Calculations on trigonal MgPdBr₆ in P-31c, No. 163 with r2SCAN yield a cell volume per atom of 28.8 Å3/atom.
With r²SCAN+rVV10, we obtain for hexagonal AcI₃ in P-6, No. 174 a cell volume per atom of 47.2 Å3/atom.
Calculations on trigonal Ca₄Ta₂O₉ in P3c1, No. 158 with r2SCAN yield a cell volume per atom of 13.1 Å3/atom.
Calculations on orthorhombic Cs₃Ga₂AsSe₃ in Pnma, No. 62 with r²SCAN+rVV10 yield a cell volume per atom of 34.2 Å3/atom.
With r2SCAN, we obtain for hexagonal MgZr₂N in P6₃/mmc, No. 194 a cell volume per atom of 18.1 Å3/atom.
Calculations on triclinic Sc₂TaNb₂₀S₄₀ in P-1, No. 2 with r2SCAN yield a cell volume per atom of 19.6 Å3/atom.
Calculations on chalcopyrite MgSnP₂ with r2SCAN yield a cell volume per atom of 25.0 Å3/atom.
Calculations on cubic Ba₄Cu₃O₆(SO₄) in I-43m, No. 217 with r²SCAN+U yield a cell volume per atom of 14.8 Å3/atom.
With r2SCAN, we obtain for orthorhombic ZnInGa₂As₃Te in Cmc2₁, No. 36 a cell volume per atom of 25.6 Å3/atom.
Calculations on AlSbSi2As8Te6 in R3 with r²SCAN+rVV10 yield a cell volume per atom of 30.0 Å3/atom.
With r²SCAN+rVV10, we obtain for Mo3SbSe5 in Cm a cell volume per atom of 20.9 Å3/atom.
When V2O5 (C2/m) is measured, the volume is 12.42 Å³/atom (diffraction). Calculations on monoclinic V₂O₅ in C2/m, No. 12 with r²SCAN+rVV10 yield a cell volume per atom of 12.3 Å3/atom.